First-principles data

Calculations on Ba4CaTe5 in I4/mmm (on the lattice of Sr4CaTe5) with GGA-PBEsol (remark: without LO-TO splitting) yield an ω_max(Γ) of 202 cm⁻¹.
Measurements on ZnSe (zinc blende, F-43m) find a highest zone-centre phonon of 205 cm⁻¹ (powder, 300 K, Raman scattering). Calculations on hexagonal ZnSe with GGA-PBEsol (remark: without LO-TO splitting) yield an ω_max(Γ) of 214 cm⁻¹.
Calculations on Cs1 Na1 S2 Zn1 in C2/c with GGA-PBEsol (remark: without LO-TO splitting) yield an ω_max(Γ) of 319 cm⁻¹.
With r2SCAN meta-GGA, we obtain for La2 P1 Te1 in R-3m (remark: without LO-TO splitting) an ω_max(Γ) of 249 cm⁻¹.